First-principles data

1. AgMnInTe₃ (P1, #1): DFT (PBEsol) (remark: doubtful) direction-averaged hole mass mh (harmonic mean) 0.346 mₑ
2. Ta₂Pt (I4/mmm, #139): PET-OMat-S (machine-learned potential) lowest q = 0 optical phonon frequency ν_opt (minus sign if imaginary) 87.94 1/cm
3. YClBr₂ (C2/m, #12), +1.5% (001) biaxial strain: PET-MAD-S 1.6+D3(BJ) (machine-learned potential) lowest q = 0 optical phonon frequency ν_opt (minus sign if imaginary) 40.84 1/cm
4. CeScSi (I4/mmm, #139), (001) plane strained biaxially by -3%, remaining dimensions unchanged: SevenNet-0 (machine-learned potential) energy relative to the unstrained structure 19.68 meV atom⁻¹, average in-plane stress (σxx + σyy)/2 (tensile > 0) -4.682 GPa
5. NbCu2 (I4/mmm): BEEF-vdW average volume per atom 14.3 Å³ per atom
6. Li₃YAs₂ (P3̄m1, #164): PBEsol on HSE06 bands + SOC isotropic average of the electron mobility at room temperature 143.4 cm²/(V s), electron mobility perpendicular to the c axis at room temperature 157.5 cm²/(V s), mobility of electrons parallel to the c axis at room temperature 115.2 cm²/(V s), directionally averaged hole mobility at room temperature 172.5 cm²/(V s), μh (⊥ c, 300 K) 99.13 cm²/(V s), μh along c at room temperature 319.3 cm²/(V s)
7. Te₂Se (R3m, #160), -1% (0001) biaxial strain: rev-vdW-DF2 average volume per atom 30.5 Å³ per atom
8. CsRbAg₂BrCl₃ (Cm, #8): r2SCAN meta-GGA lowest q = 0 optical phonon frequency ν_opt (minus sign if imaginary) 30.81 1/cm
9. zinc-blende gallium bismuthide (F4̄3m, #216): r2SCAN meta-GGA calculated E_gap 0.00 eV
10. BaSnHgO₂Cl₂ (Cm, #8), same cell size and shape as SnPbHgO₂Cl₂: HSE06 hybrid DFT calculated smallest direct gap 3.508 eV
11. Zr₂Sn (I4/mcm, #140): PET-MAD-S 1.6 (machine-learned potential) formation enthalpy -0.50 eV per atom
12. Cs2NaGaH6 (Fm-3m): LDA (VWN) calculated E_gap 0.72 eV
13. Fr₂NbSeI₅ (I4mm, #107): DFT (PBEsol) (remark: without LO-TO splitting) top zone-centre optical mode 337 1/cm
14. ScPdCu3Ni (R3m): DFT (PBEsol) calculated E_gap 0.00 eV
15. Zr₅In (Cmmm, #65): HSE06 hybrid DFT calculated E_gap 0.00 eV
16. cobalt digermanide (CoGe₂) (P6̄2m, #189): r2SCAN meta-GGA density 8.017 g/cm^3, average nearest-neighbour interatomic distance 2.443 Å, cell length a 6.506 Å, lattice parameter c 3.461 Å, average distance from the Ge site to the atoms in its nearest-neighbour shell 2.788 Å [experimental value: CoGe2 (face-centered orthorhombic): density = 7.5 g/cm³]
17. MgSiO3 (Pm-3m): r2SCAN meta-GGA average volume per atom 8.5 Å³ per atom [experimental value: MgSiO3 (Pbca): volume = 10.40 Å³/atom (diffraction)]
18. YPd₂As₂ (P3̄m1, #164): DFT (PBEsol) (remark: without LO-TO splitting) top zone-centre optical mode 219 1/cm
19. tristrontium aluminate (Sr₃Al₂O₆) (I4/mmm, #139): optPBE-vdW average volume per atom 13.3 Å³ per atom
20. Sn₃SiGe₄ (P4̄3m, #215): SOGGA11 electronic density of states near the Fermi level (within about 0.4 eV) 0.102 states/eV per atom, highest zone-center phonon frequency of the computed cell 351.8 1/cm, formation energy referenced to the F4̄3m phases of SiGe and SnGe 27.25 meV atom⁻¹
21. ZrBiSe (Immm, #71): r2SCAN meta-GGA electronic density of states near the Fermi level (within about 0.2 eV) 0.231 states/eV per atom
22. sodium aurate (NaAuO₂) (C2/m, #12): SevenNet-0+D3(BJ) (machine-learned potential) formation enthalpy -0.83 eV per atom
23. MgZn₄O₅ (I4̄m2, #119): PET-MAD-S 1.6 (machine-learned potential) C44 69.61 GPa, Poisson's ratio (Hill) 0.366, speed of sound (longitudinal, polycrystalline) 6.186 km s⁻¹, S-wave velocity of the polycrystalline material 2.844 km s⁻¹, Debye temperature from elastic constants 419.0 K
24. HfTi₂ZrN₄ (P3m1, #156): DFT-LDA electronic density of states near the Fermi level (within about 0.2 eV) 0.326 states/eV per atom